Calculations on HgZnTe2 (P3m1) (+1.5% biaxial strain in the (0001) plane) with DFT (LDA) yield a volume of 31.4 Å³/atom.
With CHGNet 0.3.0 (machine-learned potential), we obtain for Fe5Co2MnNi2 (#123) a volume of 11.3 Å³/atom.
When AlF3 (R-3c) is measured, the volume is 10.92 Å³/atom (diffraction). With AM05, we obtain for rhombohedral aluminum fluoride a volume of 11.4 Å³/atom.
Calculations on LuYO3 (#194) with DFT (PBE) yield a volume of 15.2 Å³/atom.
Calculations on ordered W0.5Mo0.5Co (#65) with DFT (LDA) yield a volume of 12.3 Å³/atom.
With PET-MAD-S 1.6 (machine-learned potential), we obtain for In3BP2As2 (#8) a volume of 22.8 Å³/atom.
Calculations on HfTiTaN3 (P-3m1) (P-3m1 order with 33% unlike pairs) with DFT (LDA) yield a volume of 10.2 Å³/atom.
With PET-OMAD-S (machine-learned potential), we obtain for Pb2ZrSnO6 (Amm2) (-2.25% biaxial strain in the (100) plane) a volume of 13.6 Å³/atom.
Experimentally, unstrained SiS2 (Ibam) has a volume of 24.96 Å³/atom (diffraction). Calculations on orthorhombic silicon disulfide (-1.5% uniaxial deformation along [010]) with PBE+D3 yield a volume of 24.5 Å³/atom.
With DFT (PBEsol), we obtain for MgHgH3F (#38) a volume of 11.9 Å³/atom.
With PET-MAD-S 1.6+D3(BJ) (machine-learned potential), we obtain for Y2ScInN4 (#12) (-2.4% uniaxial deformation along [001]) a volume of 13.0 Å³/atom.
Calculations on RuPt (#187) (pressure: 2 GPa) with PET-MAD-S 1.6 (machine-learned potential) yield a volume of 14.3 Å³/atom.
With DFT (r2SCAN), we obtain for WTi3Si4 (Pmm2) (-1.5% uniaxial strain along [001]) a volume of 14.7 Å³/atom.
Calculations on WSbCl (P-6m2) with DFT (LDA) yield a volume of 19.9 Å³/atom.
With DFT (r2SCAN), we obtain for Sn3CGe2 (#8) a volume of 24.1 Å³/atom.
Experimentally, unstrained VB2 (P6/mmm) has a volume of 7.93 Å³/atom (295 K, diffraction). Calculations on AlB2-type vanadium diboride (#191) (under biaxial strain of -1% in the (0001) plane) with DFT (r2SCAN) yield a volume of 7.7 Å³/atom.